Simulation summary

AgCuCdSiSe4 in I-4, (001) surface, ending in Cu (out of AgCu) over 2 Se, from the bulk band edges | HSE06 | electron affinity 4.16 eV
zero-dimensional perovskite Cs4PbBr6 in R-3c | r2SCAN+rVV10 | computed E_gap 4.20 eV; vs experiment: optical gap 3.6 eV (powder, 295 K, diffuse reflectance)
Nb2S9 in P-1, N on S's site, site 2i at 0.01 0.58 0.79, in the growth that favours it most | r2SCAN+rVV10 with HSE06 band edges | charge-state 0 formation energy (EF at the VB maximum) 2.96 eV | charge-state -1 formation energy (EF at the VB maximum) 3.43 eV
Tb₃CuSiSe₇ in P6₃, Mg incorporated on the Tb sublattice | r2SCAN with HSE06 band edges (remark: further charges may be stable) | unpaired electron count excluding 4f shells at charge 0 1 | unpaired electron count excluding 4f shells at charge -1 0.00